First-principles data

We ran DFT (LDA) on cubic manganese metal (Mn) [P4132] and found that its V/N is 10 Å³ per atom. In the lab, Mn (I-43m) shows a volume of 12.21 Å³/atom (298 K, diffraction).
When trigonal ordered Ga0.5Al0.5N(11-20) surface [P3m1] (film thickness 7.9 Å) is calculated with PBE+D3(BJ), the electron affinity (EA) is 3.5 eV.
We ran DFT-PBEsol on the (11-20) surface of Si3C [R3m] (9.9 Å film) (remark: doubtful) and found that its DOS near E_F (about ±0.2 eV) is 0.336 states/eV per atom.
We ran DFT-PBEsol on 2H-molybdenum(IV) telluride [P63/mmc] (remark: doubtful) and found that its hole conductivity effective mass (directional harmonic mean) is 1.514 m_0.
We ran DFT-PBE on InCu3O2 [R-3m] (remark: doubtful) and found that its DOS near E_F (about ±0.2 eV) is 0.043 states/eV per atom.
We ran DFT-PBE on trigonal CrWP2 [P3m1] and found that its V/N is 14 Å³ per atom.
When a 2D sheet of rhombohedral Sb2SeTe2 [R3m] (3-layer slab) is calculated with r2SCAN+D3(BJ) (remark: doubtful), the ionization potential is 4.2 eV.
When orthorhombic AuNa2KO2(001) surface [Pnnm] (film thickness 7.9 Å) is calculated with DFT-PBE, the surface formation energy is 0.6 J/m^2.
We ran DFT-PBE on the Vac_Si× defect (site 1 of 2) in trigonal Pd6GeSi2 [P3] (27 atoms/cell) and found that its average outward displacement of the defect's nearest neighbors is 0.063 angstrom and its greatest distance moved by any host atom is 0.271 angstrom.
We ran DFT-PBEsol on a neutral Sn-on-Zn antisite in Cu2ZnSnS4 [I-4] (32-atom cell, from the pure elements) and found that its energy of formation is 2.0 eV.
We ran DFT-PBE on the Vac_K× defect in trigonal NaK2Cl3 [P-3m1] (24-atom supercell, elemental reference states) and found that its energy of formation is 5.1 eV.
We ran DFT (r2SCAN) on the Cd_Al defect (next to 8 Al, 3 Mo and 1 Ti) in monoclinic Al6MoTi [C2/m] (1-in-18 replacement) and found that its substitution energy E_sub is 1.1 eV.